ZrNbRu2Si2 (Pm, monoclinic); r2SCAN; volume 15.3 Å^3/atom
YSc2N3 (Immm, orthorhombic), under 6 GPa pressure; r2SCAN; volume 12.2 Å^3/atom
FeCoNi (P2/m), -1.6% uniaxial strain along [001]; EAM (force field); volume 11.1 Å^3/atom
GaN (P-6m2, hexagonal); PBE; volume 10.4 Å^3/atom [measured: GaN (P63mc): volume 11.52 Å³/atom (diffraction)]